Q: What does WC give for Cs2SnGeI6 in P4/m?
A: The mean atomic volume is 43.1 Å3/atom.

Task: estimate the r²SCAN result for cubic perovskite KSnI₃ in Pm3̄m, no. 221.
Answer: calculated density 3.778 g cm⁻³, average nearest-neighbor distance ⟨d_NN⟩ 3.349 Å, lattice parameter along the a axis 6.186 Å and mean bond length between the Sn site and its 6 nearest neighbours 3.093 Å

Task: estimate the PBE result for KCuO in P4/mmm, no. 123.
Answer: bulk modulus B 43 GPa

Task: estimate the PBE result for HgTe in Fm3̄m, no. 225 (constrained to the SrTe lattice).
Answer: calculated electronic band gap 0.00 eV
In the lab, unstrained HgTe (phase not stated) shows a band gap of 0.0 eV (zero-gap material).

Q: What does PW91 give for rhombohedral GeTe?
A: The Θ_D (elastic) is 217.1 K.
In the lab, it shows a Debye temperature of 205 K (trigonal, distorted NaCl, calorimetric, three-dimensional Debye fit, 50 K to room temperature).

Q: What does PBE give for CuMnSb in I4̄m2, no. 119 (-2% axial strain in the [110] direction)?
A: The average Poisson strain is 0.808 %.

Task: estimate the PBEsol result for TiGeO₄ in P2₁/c, no. 14 (-4.5% axial strain in the [100] direction).
Answer: lattice parameter along the a axis 5.142 Å, cell parameter along the b axis 4.614 Å, cell length c 5.293 Å, calculated density 5.243 g cm⁻³, average nearest-neighbor distance ⟨d_NN⟩ 1.888 Å and shortest O–X distance (X in the first shell) 1.862 Å

Q: What does LDA give for LiAsBr₄ in C2/m, no. 12?
A: The mean atomic volume is 24.5 Å3/atom.

Task: estimate the PBEsol result for Ru2GaP in P21 (-2% uniaxial strain along [001]).
Answer: lattice parameter along the a axis 4.757 Å, cell parameter along the b axis 4.792 Å, cell length c 4.708 Å, calculated density 9.395 g cm⁻³, average nearest-neighbor distance ⟨d_NN⟩ 2.335 Å and shortest Ru–X distance (X in the first shell) 2.292 Å

Task: estimate the PBEsol result for ferroelectric NaNO₂ (-0.8% axial strain in the [010] direction).
Answer: ΔE vs. the undeformed cell 0.183 meV per atom and uniaxial tensile stress (negative in compression) -0.425 GPa

Q: What does r²SCAN give for KScSn₂O₆ in Amm2, no. 38?
A: The mean atomic volume is 13.3 Å3/atom.

Task: estimate the PET-OMAD-S (machine-learned potential) result for ZrTaTi₂Si₄ in Cmmm, no. 65.
Answer: bulk modulus B 138 GPa

Task: estimate the PBEsol result for MnCoSn2O6 in R3.
Answer: lattice parameter along the a axis 5.285 Å, cell length c 14.23 Å, calculated density 6.474 g cm⁻³, average nearest-neighbor distance ⟨d_NN⟩ 2.041 Å, shortest O–X distance (X in the first shell) 2.023 Å and maximum first-shell bond length around oxygen 2.258 Å

Q: What does MS2 give for Zr₃N₂O₃ in Cmcm, no. 63 (+1% axial strain in the [001] direction)?
A: The calculated E_g (direct) is 3.248 eV.

Task: estimate the PBEsol result for Sr2CaF6 in Immm (+2.4% biaxial strain in the (001) plane) (remark: without LO-TO splitting).
Answer: highest-frequency Γ mode without LO–TO splitting 331 cm⁻¹

Task: estimate the r²SCAN result for NiCu₃ in Cmmm, no. 65 (at p = 6 GPa).
Answer: maximum first-shell bond length around nickel 2.851 Å and volume strain ε_V -3.124 %

Task: estimate the LDA result for KScTi₂O₆ in Pmm2, no. 25.
Answer: formation enthalpy -3.36 eV per atom

Q: What does PBE give for VNiSi in F4̄3m, no. 216?
A: The mean atomic volume is 13.8 Å3/atom.

Q: What does PBEsol give for Fe6CoPdNi2 in P4mm?
A: The mean atomic volume is 11.4 Å3/atom.

Q: What does PBE+D3(BJ) give for CuSn₂ZnO₄ in P4mm, no. 99 (at p = 2 GPa)?
A: The mean atomic volume is 13.9 Å3/atom.

Task: estimate the PBEsol result for YSc₂N₃ in C2/m, no. 12.
Answer: mean atomic volume 12.2 Å3/atom

Q: What does MACE-MPA-0 (machine-learned potential) give for zinc-blende InSb in F4̄3m, no. 216?
A: The mean atomic volume is 36.1 Å3/atom.
Measurements on InSb (F-43m) find a volume of 34.12 Å³/atom (diffraction).

Task: estimate the PBE result for Hf₂TiGeSi₄ in Pm, no. 6.
Answer: shortest Hf–X distance (X in the first shell) 2.710 Å and maximum first-shell bond length around hafnium 3.112 Å

Q: What does r²SCAN give for MoSiC2 in P3m1 (+1.5% uniaxial strain along [0001])?
A: The softest optical mode frequency at q = 0 (negative if unstable) is 164.8 cm⁻¹.